Calculated properties

In experiments on FeGa3 (P42/mnm), the Debye temperature is 382 K (single crystal, calorimetric, T^3 term of heat capacity below 3 K). PBE0 gives iron trigallide (FeGa₃) in #136 a θD of 450 K. As measured, Ni2ZrSn (Fm-3m) has a Debye temperature of 318 K (Heusler). r2SCANh predicts that Ni₂ZrSn in #225 has a θD of 350 K. When Ti2GeC (P63/mmc) is measured, the Debye temperature is 728 K (211 MAX phase, from elastic constants). HSE06+D3 gives MAX-phase Ti₂GeC a θD of 680 K. Experimentally, Zr (P63/mmc) has a Debye temperature of 290 K (hexagonal). r2SCAN0 predicts that alpha-Zr in P63/mmc has a θD of 345 K. In the lab, ZnSb (Pbca) shows a Debye temperature of 225 K (orthorhombic, 80 K). hybrid DFT (HSE06) predicts that orthorhombic zinc monoantimonide in #61 has a θD of 263 K. When LuCoC2 (Amm2) is measured, the Debye temperature is 444 K (orthorhombic CeNiC2-type, calorimetric, low temperature specific heat). r2SCANh gives LuCoC₂ in #38 a θD of 501 K. When GaP (F-43m) is measured, the Debye temperature is 468 K (zincblende). B3LYP predicts that zinc-blende GaP in F-43m has a θD of 450 K. In the lab, AlSb (F-43m) shows a Debye temperature of 292 K (zincblende, 300 K). HSE06+D3 predicts that cubic aluminum antimonide has a θD of 302 K. In experiments on TlInTe2 (I4/mcm), the Debye temperature is 148 K (TlSe type). hybrid DFT (HSE06) gives tetragonal thallium indium ditelluride a θD of 135 K. Experimentally, NaF (Fm-3m) has a Debye temperature of 492 K (NaCl structure, 298 K, from elastic constants). hybrid DFT (HSE06) gives rock-salt sodium fluoride a θD of 485 K. In the lab, EuIr2Si2 (I4/mmm) shows a Debye temperature of 270 K (single crystal, calorimetric, low-temperature specific heat). r2SCANh gives EuIr₂Si₂ in #139 (remark: perhaps far from converged in the k-mesh) a θD of 391 K. When ZrNi (Cmcm) is measured, the Debye temperature is 270 K (CrB type). hybrid DFT (HSE06) gives CrB-type ZrNi a θD of 293 K. Experiment gives Co2Al5 (P63/mmc) a Debye temperature of 601 K (single crystal, calorimetric, relaxation calorimetry). HSE06+D3 gives Co2Al5 in P63/mmc a θD of 677 K. In experiments on Y3Ga5O12 (Ia-3d), the Debye temperature is 585 K (garnet, from elastic constants). hybrid DFT (HSE06) predicts that yttrium gallium garnet (Y₃Ga₅O₁₂) in #230 has a θD of 580 K. When EuOs4Sb12 (Im-3) is measured, the Debye temperature is 304 K (filled skutterudite, single crystal, calorimetric, with separate Einstein mode). B3LYP gives filled skutterudite EuOs₄Sb₁₂ a θD of 282 K. In the lab, BaSnO3 (Pm-3m) shows a Debye temperature of 522 K (cubic, ceramic, from elastic constants, about 95% dense, ultrasonic pulse-echo). HSE06+D3 gives cubic barium stannate in #221 a θD of 530 K. In the lab, Ir (Fm-3m) shows a Debye temperature of 430 K (moderate-temperature value). r2SCANh gives face-centered cubic iridium a θD of 461 K. Measurements on CsSCN (Pnma) find a Debye temperature of 132 K (from elastic constants, from room-temperature ultrasonic elastic constants). HSEsol predicts that cesium thiocyanate (CsSCN) in #62 has a θD of 131 K. In the lab, MgB2 (P6/mmm) shows a Debye temperature of 750 K (AlB2 type, calorimetric, specific heat). HSEsol predicts that hexagonal magnesium diboride has a θD of 1074 K. Measurements on RbCl (Fm-3m) find a Debye temperature of 165 K. B3LYP predicts that rock-salt rubidium chloride in #225 has a θD of 170 K. When Ni2HfSn (Fm-3m) is measured, the Debye temperature is 280 K (Heusler). HSE06+D3 predicts that full-Heusler Ni₂HfSn has a θD of 341 K. Experimentally, SiC (F-43m) has a Debye temperature of 1200 K (3C). hybrid DFT (HSE06) predicts that 3C-silicon carbide in #216 has a θD of 1189 K. As measured, GaS (P63/mmc) has a Debye temperature of 215 K (hexagonal). r2SCAN0 gives β-gallium(II) sulfide a θD of 252 K. Experimentally, Gd3Ga5O12 (Ia-3d) has a Debye temperature of 515 K (garnet, from elastic constants). B3LYP predicts that Gd3Ga5O12 in Ia-3d has a θD of 507 K.